DFT results

When In4Se3S (R3m) is calculated with LDA (remark: without LO-TO splitting), the highest zone-center phonon frequency is 268 cm-1.
When LiIrTe2 (P-3m1) is calculated with r2SCAN+D3(BJ)-ATM, the volume is 21.4 Å³/atom.
When Ti$_{3}$Ga (Pmmn) is calculated with SCAN+rVV10, the volume is 16.1 Å³/atom. When Ti3Ga (P63/mmc) is measured, the volume is 16.54 Å³/atom (diffraction).
When Cs$_{2}$SiGeH$_{6}$ (Pm) is calculated with PBEsol, the bulk modulus is 11 GPa.
We ran HSE06 on SrCaPtAl (R3m) and found that its calculated band gap is 0.00 eV.
When YSi2 (P6/mmm) (-0.8% uniaxial strain along [0001]) is calculated with HSE06 (remark: doubtful: differences from other cells or methods may come from unequal k-meshes, smearings or other settings; without LO-TO splitting), the highest zone-center phonon frequency is 414 cm-1.
When Be3MgSeTe3 (R3m) (-0.8% uniaxial strain along [0001]) is calculated with GFN1-xTB (tight binding) (remark: without LO-TO splitting), the highest zone-center phonon frequency is 654 cm-1.
When Sr2ZrPbO6 (R3) is calculated with PBEsol, the formation energy is -2.58 eV/atom.